Compound & Space group & System & experiment & Theory & Remark & Result \\
\hline
LiSrSb & P4/nmm, no. 129 & - & - & HSE06 & - & calculated min. direct gap 1.306 eV \\
LaGeAl3 & I4mm & - & - & HSE06 & without LO-TO splitting & highest optical phonon frequency at Γ 347 cm-1 \\
AcLuTe3 & Cmcm & - & - & PBEsol & - & G$_{H}$ 25.20 GPa; Young's modulus (Voigt–Reuss–Hill average) 64.96 GPa; Poisson's ratio (Voigt–Reuss–Hill average) 0.289; longitudinal sound velocity v$_{l}$ (polycrystalline) 3.276 km/s; transverse elastic wave velocity in the polycrystal 1.784 km/s; elastic-constant Debye temperature T$_{D}$ 184.9 K \\
Mg3ZnO4 & P4/mmm & -1.5% uniaxial strain along [100] & - & B1WC & - & calculated min. direct gap 5.109 eV \\
wurtzite MgTe & - & (0001) in-plane biaxial strain of +3%, no out-of-plane cell relaxation & - & PBEsol & - & strain-induced change in total energy 14.62 meV atom⁻¹; average of the two in-plane principal stresses (tension taken as positive) 2.203 GPa \\
YNi$_{2}$Si$_{2}$ & I4/mmm, no. 139 & +2% (110) biaxial strain & unstrained YNi2Si2 (I4/mmm): volume = 14.97 Å³/atom (diffraction) & HSE06 & - & volume 15.1 Å3/atom \\
Na$_{3}$Ag$_{2}$AuC$_{6}$ & C2/m, no. 12 & - & - & HSE06 & - & calculated band-gap energy 1.89 eV \\
RhIr$_{2}$ & P$\bar{3}$m1, no. 164 & - & - & r2SCAN & - & electrical resistivity at 300 K 5.2 μΩ-cm \\
Ti$_{4}$IrCu & P4/mmm, no. 123 & - & - & r2SCAN & - & formation energy -0.44 eV per atom \\
In$_{2}$AlBAs$_{4}$ & Amm2, no. 38 & +0.75% (001) biaxial strain & - & N12 & - & lowest zone-center optical phonon frequency (negative if imaginary) 47.39 cm-1 \\
ordered ZnSe$_{0.25}$Te$_{0.75}$ & R3m, no. 160 & - & - & PBEsol+D3(BJ)+U & - & calculated band-gap energy 1.05 eV \\
Fe$_{3}$N & P6$_{3}$22, no. 182 & - & saturation moment per atom = 1.49 μB (ε, 298 K) & PBEsol+SOC & - & net spin moment 1.53 μB per atom \\
PdBr$_{4}$ & I4$_{1}$md, no. 109 & - & - & PBEsol & - & volume 25.6 Å3/atom \\
Mg2HgZnS4 & P3m1 & at 4 GPa & - & HISS & - & volume 21.3 Å3/atom \\
Y$_{2}$Zn$_{6}$Ga & P$\bar{3}$m1, no. 164 & - & - & HSE06 & doubtful: it includes the strain energy of another functional's geometry & formation energy -0.34 eV per atom \\
AuGaS2 & R-3m & on the lattice of AuAlS2 & - & PBEsol & - & calculated min. direct gap 1.393 eV \\